{"compound": "monoclinic BiIrBr₆", "space_group": "C2, #5", "method": "r2SCAN+rVV10", "6s orbital population per Bi atom (occupied states)": 2.0, "band center ε_6s − E_VBM of occupied Bi states [eV]": -10.26, "6p orbital population per Bi atom (occupied states)": 2.0, "5d orbital population per Ir atom (occupied states)": 7.6, "band center ε_5d − E_VBM of occupied Ir states [eV]": -2.34, "4p orbital population per Br atom (occupied states)": 5.3}
{"compound": "orthorhombic Ni₅Ge", "space_group": "Cmmm, #65", "method": "r2SCAN", "CIELAB lightness L*": 85, "CIELAB red-green coordinate a*": -1, "CIELAB b*": 3, "C* value in CIELAB color space": 3}
{"compound": "triclinic Ag₂Au₅Zn₄", "space_group": "P1̄, #2", "method": "r2SCAN", "EFG V_zz (Ag) [×10²¹ V/m²]": 3.64, "η of the EFG at Ag": 0.64}
{"compound": "orthorhombic YCr₂S₄", "space_group": "Imma, #74", "method": "r2SCAN", "conduction-band effective mass along c [m_0]": 0.71, "electron mass parallel to the b-axis [m_0]": 0.94, "m_e*[100] [m_0]": 1.2}
{"compound": "orthorhombic Ni₂VBO₆", "space_group": "Pnma, #62", "method": "HSE06", "magnitude of the largest Ni magnetic moment within atomic spheres [Bohr magnetons]": 1.68}
{"compound": "monoclinic Mn₄O₇F", "space_group": "P2₁, #4", "method": "HSE06", "calculated direct gap E_g^dir [eV]": 0.34}
{"compound": "orthorhombic PrPtAl", "space_group": "Pnma, #62", "method": "r2SCAN", "elastic constant C44 [GPa]": 51.9, "elastic constant C55 [GPa]": 23.2, "elastic constant C66 [GPa]": 30.8}
{"compound": "orthorhombic Sc₅Au₆Al", "space_group": "Immm, #71", "method": "r2SCAN", "electronic DOS at the Fermi energy [per eV per atom]": 0.52}
{"compound": "C12H8AgN2O4", "space_group": "P21/c", "method": "r2SCAN+rVV10", "electron effective mass m* (in-plane) [m_0]": 22, "n-type DOS effective mass [m_0]": 17, "effective density of states at the conduction band edge at 300 K [per cm³]": 1.7e+21, "separation between the lowest conduction band and the next one of the same spin [eV]": 1.39, "hole effective mass [m_0]": 19, "intralayer hole effective mass [m_0]": 13}
{"compound": "monoclinic cobalt thiocyanate (Co(SCN)₂)", "space_group": "C2/m, #12", "measured": "formation enthalpy = 24.2 kcal/mol (298 K, thiocyanate)", "method": "r2SCAN+rVV10", "formation energy from the elements [eV/atom]": 0.13}
{"compound": "orthorhombic Rb₂PbO₃", "space_group": "Pnma, #62", "method": "r2SCAN", "EFG V_zz (Rb) [×10²¹ V/m²]": 3.99, "η of the EFG at Rb": 0.10, "absolute value of the nuclear quadrupole coupling constant of rubidium [MHz]": 12.9, "highest-frequency Rb NQR line [MHz]": 6.46, "EFG V_zz (Pb) [×10²¹ V/m²]": -18.6, "η of the EFG at Pb": 0.46}
{"compound": "tetragonal Pd₁₂CuIn₃", "space_group": "P4/mmm, #123", "method": "r2SCAN", "volume per atom [Å³ per atom]": 15.5}
{"compound": "triclinic C₃₀H₈F₁₀N₄", "space_group": "P1̄, #2", "method": "r2SCAN+rVV10 shifted to the HSE06 gap", "static index of refraction (electronic only)": 2.11, "electronic dielectric constant": 4.44, "n(589 nm)": 2.68, "birefringence in the long-wavelength limit": 0.737, "589 nm birefringence": 1.845, "direct absorption edge (α = 1 μm⁻¹) [eV]": 1.81}
{"compound": "Tl3TaSe2S2", "space_group": "Fmm2", "method": "r2SCAN+rVV10 shifted to the HSE06 gap", "refractive index for 589 nm light polarised parallel to the a-axis": 2.98, "n (E ∥ b, λ = 589 nm)": 2.99, "refractive index n_c at 589 nm": 3.00}
{"compound": "NbMn2Al5", "space_group": "I4/mmm", "method": "r2SCAN", "Nb magnetic moment [Bohr magnetons]": -0.16, "Mn magnetic moment [Bohr magnetons]": 2.67}
{"compound": "cubic MoZn₇", "space_group": "Fm3̄m, #225", "method": "r2SCAN", "electronic DOS at the Fermi energy [per eV per atom]": 0.27}
{"compound": "In7Ga5", "space_group": "Pmm2", "method": "r2SCAN", "crystallographic density D_x [g/cm3]": 6.97}
{"compound": "rhombohedral manganese dioxide (MnO₂)", "space_group": "R3̄m, #166", "measured": "MnO2 (P42/mnm): volume = 9.24 Å³/atom (diffraction)", "method": "r2SCAN+U+rVV10", "volume per atom [Å³ per atom]": 10.4}
{"compound": "Cs2SiS3", "space_group": "C2/m", "method": "r2SCAN+rVV10", "average electron effective mass [m_0]": 1.50}
{"compound": "orthorhombic Ca₃Cu₆Sn₅", "space_group": "Immm, #71", "method": "r2SCAN", "d_NN(Cu–Sn) [Å]": 2.61, "Cu–Cu nearest-neighbor distance [Å]": 2.64, "d_NN(Ca–Cu) [Å]": 3.13}
{"compound": "tetragonal TiNbRh₂", "space_group": "P4/mmm, #123", "method": "r2SCAN", "3d orbital population per Ti atom (occupied states)": 2.8, "Ti 3d-band center vs. E_F (occupied states) [eV]": -3.05, "4d orbital population per Nb atom (occupied states)": 4.1, "Nb 4d-band center vs. E_F (occupied states) [eV]": -2.30, "4d orbital population per Rh atom (occupied states)": 8.2, "Rh 4d-band center vs. E_F (occupied states) [eV]": -3.40}
{"compound": "Sc3CoB7", "space_group": "Cmcm", "method": "r2SCAN", "EFG V_zz (Co) [×10²¹ V/m²]": 1.70, "η of the EFG at Co": 0.62, "absolute value of the nuclear quadrupole coupling constant of cobalt [MHz]": 17.3, "highest-frequency Co NQR line [MHz]": 3.55}
{"compound": "monoclinic TlPb₃Br₇", "space_group": "C2/m, #12", "method": "HSE06", "calculated electronic band gap [eV]": 3.35}
{"compound": "triclinic Bi₁₇W₃O₃₃", "space_group": "P1, #1", "method": "r2SCAN+U", "elastic constant C45 [GPa]": 2.0, "elastic constant C46 [GPa]": 1.8, "elastic constant C56 [GPa]": -0.8}